DFT results

## Ba2AuCuP2 [P-6m2]
PBEsol results
resistivity times mean free path, ρλ (in the basal plane): 42.68 10⁻¹⁶ Ω m²
resistivity times mean free path, ρλ (along c): 115.0 10⁻¹⁶ Ω m²
Poisson's ratio (Hill average): 0.275
longitudinal speed of sound in a polycrystal: 4.081 km/s
transverse speed of sound in a polycrystal: 2.275 km/s
elastic Debye temperature: 262.5 K

## InGa2AlAs4 [P-42m]
GLLB-SC results
theoretical smallest direct gap: 1.057 eV

## LaBiAl2O6 [I4mm]
MACE-MPA-0 (machine-learned potential) results
energy of formation: -2.83 eV per atom

## CdGaAlSSe3 [P1], -1% biaxial strain in the (001) plane
SevenNet-0 (machine-learned potential) results
remark: without LO-TO splitting
top optical phonon: 385 cm⁻¹

## rhombohedral LaGaO3 [R-3c]
AM05 results
volume: 11.9 Å³ per atom
expt.: volume = 11.91 Å³/atom (diffraction)

## Ag3Y6Al2In [Immm], keeping the Mg3Y6Al2In lattice
HSE06 results
theoretical band gap: 0.00 eV

## PbTiO3 [P21/m], -3% equibiaxial strain in (100)
PBEsol results
lowest optical phonon at the zone centre (negative if imaginary): 48.43 cm⁻¹
mean electronic relative permittivity: 5.699
long-wavelength refractive index (mean over directions): 2.387
expt.: unstrained PbTiO3 (P4mm): electronic permittivity = 7 (300 K), refractive index = 2.6977 (at 589 nm)

## BAl4As5 [I-4]
PBEsol results
transverse speed of sound in a polycrystal: 3.467 km/s
elastic Debye temperature: 417.7 K